DFT results

PET-MAD-S 1.6 (machine-learned potential) predicts that Pt2CuAl [Fm-3m, #225] (remark: without LO-TO splitting) has a highest Γ-point phonon frequency of 267 1/cm.
PBEsol predicts that OsAlO4 [P21/c] has a volume of 9.8 Å^3/atom.
r2SCAN predicts that TaNbBi2 [Pmm2, #25] (+2% biaxial strain in the (010) plane, other dimensions held) has a mean nearest-neighbor separation of 2.905 Å, a distance from niobium to the closest atom in its first coordination shell of 2.911 Å and a longest Nb–neighbour distance in the first coordination sphere of 2.917 Å.
EV93 gives BaSr2Pb3Se6 [C2/m] a harmonic mean of the directional hole effective masses of 0.398 mₑ.
LAK predicts that PNO [I212121] has a calculated band gap of 5.94 eV.
PBEsol gives KLi2PS4 [I-42m, #121] a θD from elastic constants of 342.7 K.
SevenNet-l3i5 (machine-learned potential) gives WGe [P2_13, #198] (-1.5% uniaxial strain along [111]) a volume of 15.5 Å^3/atom.
optB88-vdW gives Ca3AuAl3Ge2 [P-62m] (remark: doubtful: it includes the strain energy of another functional's geometry) an E_form of -0.70 eV per atom.
r2SCAN predicts that Sr2Ca2Mg2AsP3 [Cm, #8] has an average high-frequency dielectric constant of 7.231 and a polarization-averaged long-wavelength refractive index of 2.689.
r²SCAN+rVV10 predicts that Pb2MnO2Cl2 [I4/mmm] has an E_form of -1.53 eV per atom.
PBEsol predicts that In2GaN2As [P3m1, #156] has an E_form of 0.01 eV per atom.
rigid-ion Morse (force field) predicts that rocksalt ZnO (+1% uniaxial strain along [001]) has a volume of 9.1 Å^3/atom. In experiments on unstrained ZnO (P63mc), the volume is 11.90 Å³/atom (298 K, diffraction).
PBEsol predicts that TiZn2 [P-3m1] has a calculated band gap of 0.00 eV.
r²SCAN+D3(BJ) gives SiTe [Cmc2_1, #36] (-3% biaxial strain in the (010) plane) a calculated smallest valence-to-conduction band gap at the same k-point of 0.535 eV.
r²SCAN+rVV10 predicts that W3N2 [R-3m, #166] has a near-Fermi-level density of states (DOS, window half-width ≈ 0.2 eV) of 0.461 states/eV per atom.
r2SCAN gives La2CdCuSi2 [P-6m2, #187] a near-Fermi-level density of states (DOS, window half-width ≈ 0.2 eV) of 0.736 states/eV per atom, an intraband plasma frequency ωp (isotropic average) of 2.479 eV, a Drude ħω_p (ab-plane component) of 2.835 eV, a ⟨ρλ⟩ (orientational average) of 22.84 10⁻¹⁶ Ω m², a ρλ perpendicular to the c-axis of 18.60 10⁻¹⁶ Ω m² and a product of resistivity and electron mean free path along the c direction of 41.95 10⁻¹⁶ Ω m².